1. Nb4GaC2 (R-3m): DFT (PBEsol) second-order elastic constant C33 323.8 GPa, second-order elastic constant C44 90.29 GPa, Poisson's ratio (Hill) 0.285, polycrystalline P-wave velocity 6.584 km s⁻¹, speed of sound (shear waves, polycrystal) 3.611 km s⁻¹, elastic Debye temperature θD 496.4 K
2. UFe3B2 (#191), (0001) plane strained biaxially by +1.5%: DFT (r2SCAN) volume 10.6 A^3/atom; vs lab value: unstrained UFe3B2 (P6/mmm): volume = 11.04 Å³/atom (diffraction)
3. RbLiCrO4 (#173): B1WC computed minimum direct band gap 4.467 eV
4. OCl2 (#141), at p = 2 GPa: HSE06+D3 (remark: doubtful) hole effective mass mh* harmonically averaged over directions 2.168 m_0
5. Si3C2Sn (P3m1): optB88-vdW D(E) averaged from about 0.4 eV below to about 0.4 eV above EF 0.102 states/eV per atom
6. C8H10N14O4 (P-1), +2% biaxial strain in the (001) plane: r2SCAN+D4 (remark: doubtful) electron band mass 4.18 m_0
7. TaMo2Se4Te2 (#156): SCAN+rVV10 volume 22.9 A^3/atom
8. Pb4ZnS4Se (#160): DFT (PBEsol) volume 24.1 A^3/atom
9. Hf6ZnBi2 (#189): SOGGA11 volume 22.9 A^3/atom
10. SiSb2Te4 (R3m), R3m order with 10% unlike pairs: DFT (LDA) (remark: doubtful: it includes the strain energy of another functional's geometry) ΔHf -0.03 eV per atom
11. Co8Pt (I4/mmm): MACE-MPA-0 (machine-learned potential) lowest optical phonon frequency at Γ (imaginary shown as negative) 119.2 1/cm
12. Al4CN2Se (#121): DFT (PBEsol) Voigt–Reuss–Hill shear modulus 84.63 GPa, Young's modulus (Voigt–Reuss–Hill average) 212.2 GPa, second-order elastic constant C11 229.7 GPa, second-order elastic constant C12 103.5 GPa, second-order elastic constant C13 111.5 GPa
13. Co4Ag3Al (#8): TM magnetic moment 0.77 μB/atom
14. NiRu (#221): revTPSS volume 12.0 A^3/atom
15. Cd2MgWO6 (#14), lattice fixed to that of Ca2MgWO6: DFT (r2SCAN) mean nearest-neighbor separation 2.018 angstrom, average of the 8 shortest interatomic distances from the Cd site 2.494 angstrom
16. AlB2N2P (#156), at p = 2 GPa: DFT (r2SCAN) computed minimum direct band gap 1.231 eV
17. Fe3C (#167), ++− spin pattern: DFT (r2SCAN) (remark: doubtful) energy difference E − E(ferromagnetic start) 127.8 meV per Fe atom
18. ZrTi3S8 (R-3m): HSE06+D3(BJ) computed VBM–CBM gap 0.78 eV
19. La3Au3Sb4 (#220): r2SCAN+D4 volume 26.3 A^3/atom
20. V4Re3 (#139): DFT (r2SCAN) ΔHf -0.35 eV per atom
21. Ba2CaMoO6 (I4/m): DFT (PBEsol) ΔHf -2.79 eV per atom
22. PdAuIn2 (#164): DFT (r2SCAN) volume 21.4 A^3/atom
23. ScHf5 (Cm), at 1 GPa: DFT (LDA) D(E) averaged from about 0.2 eV below to about 0.2 eV above EF 0.663 states/eV per atom
24. BeMg2SSe2 (#44): DFT (PBEsol) lowest optical phonon frequency at Γ (imaginary shown as negative) 59.98 1/cm, average electronic part of the relative permittivity 5.034, n∞ (orientational average) 2.244
25. BaScCuSe3 (Cmcm), -3% uniaxial strain along [100]: DFT (PBEsol) volume 22.9 A^3/atom
26. HfZrTi2O8 (#6): DFT (PBEsol) ΔHf -3.30 eV per atom
27. MoNiCuAl (#99): AM05 volume 12.5 A^3/atom
28. SrCa3Ir2Ag2N2 (#51): WC (remark: doubtful: it includes the strain energy of another functional's geometry) ΔHf -0.60 eV per atom
29. Ca2ZnNSb (#11): r2SCAN+rVV10 computed VBM–CBM gap 0.48 eV
30. SrRu2Pb2 (#139): DFT (LDA) D(E) averaged from about 0.2 eV below to about 0.2 eV above EF 0.862 states/eV per atom
31. Zr3CrSi4C8 (#1): WC magnetic moment 0.04 μB/atom
32. VAu3 (#221): vdW-DF-C09 volume 16.8 A^3/atom